Computed values

compound & symmetry & system & method & remark & max. atomic spin moment m$_{s}$ [μ_B] & measured \\
\hline
CdCr$_{2}$Se$_{4}$ spinel & - & - & LDA & - & 3.286 & - \\
monoclinic Mg$_{2}$CdZnS$_{4}$ & Pm & $\mathrm{P_{S}}$ (next to 3 Mg and 1 Zn), 1-in-16 replacement & GGA-PBEsol & - & 0.269 & - \\
trigonal H$_{2}$NiO$_{2}$ & P-3m1 & 2D slab, layer count 1 & HSE & - & 1.726 & - \\
AgCrS2 & R3m & (11-20) surface, 5.2 Å film & GGA-PBEsol & - & 2.948 & - \\
tetragonal NbVO$_{4}$ & I4$_{1}$md & - & r²SCAN & - & 1.401 & - \\
monoclinic Al$_{4}$SiO$_{8}$ & C2/m & $\mathrm{N_{O}}$ (next to 4 Al), N doping level: 6.25% & GGA-PBE & doubtful & 0.240 & - \\
tetragonal Ti$_{2}$Rh$_{5}$Cu$_{2}$Al$_{5}$ & P4mm & - & optB88-vdW & doubtful & 0.156 & - \\
monoclinic Ge$_{9}$Si & Cm & $\mathrm{V_{Ge}}^{×}$ (site 6 of 9), 30 atoms/cell & LDA & - & 0.000 & - \\
Tl2VCS & P-6m2 & (11-20) surface, 6.8 Å film & PW91 & doubtful & 1.008 & - \\
monoclinic Si$_{12}$ON$_{15}$ & Pm & - & GGA-PBEsol & doubtful & 0.005 & - \\
orthorhombic CoNi$_{3}$O$_{4}$ & Cmmm & - & HSE03 & - & 2.634 & - \\
molysite (FeCl$_{3}$) & - & - & HSE & not the ground state & 4.119 & ordered moment = 4.3 μB (for Fe, 4.2 K, neutron diffraction) \\